| compound | symmetry | functional | result | observed |
|---|---|---|---|---|
| sulvanite copper niobium selenide | - | hybrid DFT (HSE06) | theoretical smallest direct gap 2.71 eV | smallest direct gap = 2.45 eV (powder, optical absorption) |
| ZnInON | Pca2$_1$ | hybrid DFT (HSE06) | theoretical smallest direct gap 1.37 eV; theoretical band gap with SOC 1.36 eV | - |
| Sr$_3$Sc$_2$O$_6$ | I4/mmm | hybrid DFT (HSE06) | theoretical smallest direct gap 4.06 eV | - |
| Ba$_3$Fe$_2$O$_6$ | P2$_1$/c | hybrid DFT (HSE06) | theoretical smallest direct gap 3.52 eV | - |